* LaCuP (P-6m2): r2SCAN+rVV10 maximum atomic magnetic moment μ_max 0.19 Bohr magnetons, net magnetization 0.12 T, Fermi-level spin polarization magnitude 42 %, min(E_non-FM) − E_FM 20 meV per magnetic atom
* cubic Tc2FeGe (technetium iron germanide) (Fm-3m): r²SCAN maximum atomic magnetic moment μ_max 2.71 Bohr magnetons, net magnetization 0.00 T, Fermi-level spin polarization magnitude 0.0 %, min(E_non-FM) − E_FM -11 meV per magnetic atom
* monoclinic Li5Cu3Co2O10 (lithium copper cobalt oxide) (C2/m): r2SCAN+U maximum atomic magnetic moment μ_max 1.00 Bohr magnetons, net magnetization 0.00 T, min(E_non-FM) − E_FM -20 meV per magnetic atom
* tetragonal KLiMnTe2 (potassium lithium manganese telluride) (I-4m2): r2SCAN+rVV10 maximum atomic magnetic moment μ_max 4.29 Bohr magnetons, net magnetization 0.00 T, min(E_non-FM) − E_FM -90.9 meV per magnetic atom
* hexagonal YCo4B (yttrium cobalt boride) (P6/mmm): GGA-PBE maximum atomic magnetic moment μ_max 1.66 Bohr magnetons, net magnetization 0.57 T, Fermi-level spin polarization magnitude 69 %, min(E_non-FM) − E_FM 22 meV per magnetic atom [observed: ordered moment = 0.6 μB (powder, for Co, neutron diffraction), saturation moment per atom = 0.442 μB (CeCo4B type, 4.2 K)]
* hexagonal intermetallic Ti8Nb2Al2Sn3 (P-6m2): r²SCAN (remark: the magnetic order is undecided) maximum atomic magnetic moment μ_max 0.38 Bohr magnetons, net magnetization 0.02 T, Fermi-level spin polarization magnitude 16 %
* tetragonal BaHoFe2O5 (barium holmium iron oxide) (P4/mmm): r²SCAN (remark: 4f moments left out) maximum atomic magnetic moment μ_max 3.54 Bohr magnetons, net magnetization 0.00 T, min(E_non-FM) − E_FM -183 meV per magnetic atom
* tetragonal CdMnSe2 (cadmium manganese selenide) (P-4m2): r2SCAN+rVV10 maximum atomic magnetic moment μ_max 4.24 Bohr magnetons, net magnetization 0.00 T, min(E_non-FM) − E_FM -78 meV per magnetic atom